Simulation summary

HfSnO<sub>4</sub> (space group Cmmm) / GW (G₀W₀@PBE) / calculated energy band gap 3.9 eV
tetragonal perovskite potassium niobate / DFT-PBE / atomic volume 13 Å³ per atom; vs experimental value: volume = 12.98 Å³/atom (diffraction)
cubic strontium stannate (space group Pm-3m) / DFT-PBE / atomic volume 14 Å³ per atom; vs experimental value: SrSnO3 (Pnma): volume = 13.07 Å³/atom (diffraction)
W<sub>3</sub>Mo<sub>5</sub>N<sub>8</sub> (space group Cm), uniaxial [001] strain of +1.5%, laterally clamped / DFT-PBE / D(E) averaged from about 0.4 eV below to about 0.4 eV above E<sub>F</sub> 0.413 states/eV per atom / stress along the uniaxial loading direction (positive for tension) 10.33 GPa
WC-type niobium nitride (space group P-6m2) / rSCAN / atomic volume 11 Å³ per atom; vs experimental value: volume = 10.44 Å³/atom (diffraction)
NbSiC<sub>2</sub> (space group P3m1) / MACE-MPA-0 (machine-learned potential) / atomic volume 12 Å³ per atom
GaAl3N4 (space group P-43m), -1.6% biaxial strain in the (001) plane / PBE+D3 / calculated energy band gap 3.4 eV; vs experimental value: Al0.75Ga0.25N (alloy, wurtzite, P63mc): band gap = 5.25 eV (film, 300 K, deep-UV photoluminescence)
CdGeSi2O7 (space group C2) / DFT-PBEsol (remark: doubtful) / m<sub>h</sub>* (harmonic average over directions) 2.422 mₑ
Hg5SSe4 (space group I-4m2) / Stillinger-Weber (force field) / G<sub>H</sub> 19.72 GPa / E<sub>VRH</sub> 52.80 GPa / elastic stiffness constant C<sub>11</sub> 83.42 GPa / elastic stiffness constant C<sub>12</sub> 35.64 GPa / elastic stiffness constant C<sub>13</sub> 44.63 GPa / elastic stiffness constant C<sub>33</sub> 74.17 GPa
AgCu<sub>5</sub>Sn<sub>2</sub> (space group Pm) / SevenNet-0 (machine-learned potential) / B<sub>0</sub> 106 GPa
FeIrPdNi (space group Pmmm) / MACE-MPA-0 (machine-learned potential) / G<sub>H</sub> 96.93 GPa / E<sub>VRH</sub> 252.1 GPa / Poisson's ratio (Hill) 0.300 / polycrystalline longitudinal sound velocity 5.149 km s⁻¹ / aggregate shear-wave velocity V<sub>S</sub> 2.752 km s⁻¹ / Debye temperature Θ<sub>D</sub> from the average sound velocity 385.3 K
TiTaSi2 (space group R-3m) / DFT-PBE / lattice parameter a 3.602 Å / c-axis length 17.89 Å / ρ 7.059 g/cm3 / average nearest-neighbour interatomic distance 2.550 Å / minimum first-shell distance around Ta 2.578 Å / longest Ta–neighbour distance in the first coordination sphere 2.578 Å